At the r²SCAN level, CdAlPSe (space group R3m, No. 160) shows a formation energy of -0.70 eV atom⁻¹. According to r²SCAN, Li₂₄Nb₇WO₃₂ (space group Cm, No. 8) has a formation energy of -2.58 eV atom⁻¹. At the r²SCAN level, Ce₂(CN₂)NCl (space group Cmmm, No. 65) shows a formation energy of -1.55 eV atom⁻¹. At the r²SCAN+rVV10 level, anti-Th3P4-type Gd₄Sb₃ shows a formation energy of -1.25 eV atom⁻¹. Experimentally, Gd4Sb3 (I-43d) has a formation enthalpy of -811.8 kJ/mol (powder, 300 K, calorimetry). According to r²SCAN+rVV10, BaIr₂In₉ (space group P6/mmm, No. 191) has a formation energy of -0.39 eV atom⁻¹. According to r²SCAN, Pb₅Bi₂S₈ (space group C2/m, No. 12) has a formation energy of -0.58 eV atom⁻¹. According to r²SCAN+rVV10, Th₂AgZnSi₂ (space group P6̄m2, No. 187) has a formation energy of -0.59 eV atom⁻¹. At the r²SCAN level, ScCo₂Ga₃ (space group Cmcm, No. 63) shows a formation energy of -0.35 eV atom⁻¹. At the r²SCAN level, CuHg2AlTe4 (space group Pmn21) shows a formation energy of -0.30 eV atom⁻¹. At the r²SCAN level, SnGe3O8 (space group Immm) shows a formation energy of -1.79 eV atom⁻¹. At the r²SCAN+rVV10 level, VCl3·6H2O (space group P21/c) shows a formation energy of -1.23 eV atom⁻¹. At the r²SCAN level, Ag₃Au₂Sn (space group Fddd, No. 70) shows a formation energy of -0.03 eV atom⁻¹.